First-principles data

Q: What does HSE06 hybrid DFT give for In$_{2}$Si$_{2}$O$_{7}$ (indium disilicate) (C2/m) (under uniaxial strain of -2.4% in the [010] direction, other dimensions fixed)?
A: The calculated smallest valence-to-conduction band gap at the same k-point is 5.036 eV.

Q: What does PBE0 give for Cd2Zn2S3Te (P3m1) (on the lattice of Mg2Zn2S3Te)?
A: The calculated smallest valence-to-conduction band gap at the same k-point is 1.190 eV.

Task: estimate the HSE06 hybrid DFT result for B$_{2}$CTe (I$\bar{4}$2d).
Answer: calculated smallest valence-to-conduction band gap at the same k-point 0.980 eV

Task: estimate the HSE06 hybrid DFT result for Ti$_{2}$Ca$_{3}$O$_{7}$ (I4/mmm).
Answer: calculated smallest valence-to-conduction band gap at the same k-point 3.871 eV
In experiments on Ti2Ca3O7 (Cmc21), the band gap is 3.94 eV (single crystal, 300 K, optical absorption).